{"compound": "cubic AuAl", "space_group": "No. 198", "method": "r2SCAN", "theoretical bandgap energy [eV]": 0.00, "experiment": "AuAl (phase not stated): band gap 0 eV (metallic, no gap)"}
{"compound": "hexagonal Mn3Ga", "space_group": "No. 194", "system": "at 4 GPa", "method": "PBEsol", "remark": "not the ground state", "DOS within ~0.2 eV of EF [states/eV per atom]": 1.486, "near-EF spin polarization [%]": 60.18, "largest local spin magnetic moment μ_spin [μ_B]": 1.002, "MCA energy (positive for easy-axis anisotropy) [meV per atom]": -0.159, "magnetocrystalline anisotropy constant K (K > 0 for an easy axis) [MJ/m³]": -2.288, "orbital magnetic moment of the most magnetic element [μ_B]": 0.002, "experiment": "Mn3Ga (D0_22, I4/mmm) at ambient pressure: magnetic anisotropy constant 1 MJ/m³ (298 K); Mn3Ga (I4/mmm) at ambient pressure: ordered moment 3 μB (powder, for Mn, neutron diffraction)"}
{"compound": "rhombohedral PrCuO3", "space_group": "No. 167", "method": "SOGGA", "magnetic moment [Bohr magnetons per atom]": 0.30}
{"compound": "monoclinic BaGe2O5", "space_group": "No. 12", "method": "PBEsol", "cell volume per atom [Å³ per atom]": 12.3}
{"compound": "tetragonal CuFeBi", "space_group": "No. 129", "system": "-0.8% uniaxial strain along [001]", "method": "HSE06", "theoretical bandgap energy [eV]": 0.00}
{"compound": "Ba3Be3As2PH3", "space_group": "R3", "system": "+1.6% biaxial strain in the (10-10) plane", "method": "r2SCAN", "remark": "doubtful: two programs disagree under PBEsol", "directionally averaged hole effective mass (harmonic mean) [m0]": 0.824}
{"compound": "cubic La3RuSi", "space_group": "No. 221", "method": "vdW-DF-cx", "DOS within ~0.2 eV of EF [states/eV per atom]": 0.561}
{"compound": "monoclinic InGaAl8As4P6", "space_group": "No. 6", "system": "-1.5% biaxial strain in the (001) plane", "method": "PET-OMAD-S (machine-learned potential)", "strain energy Es [meV per atom]": 4.960, "average in-plane stress (tensile positive) [GPa]": -2.492}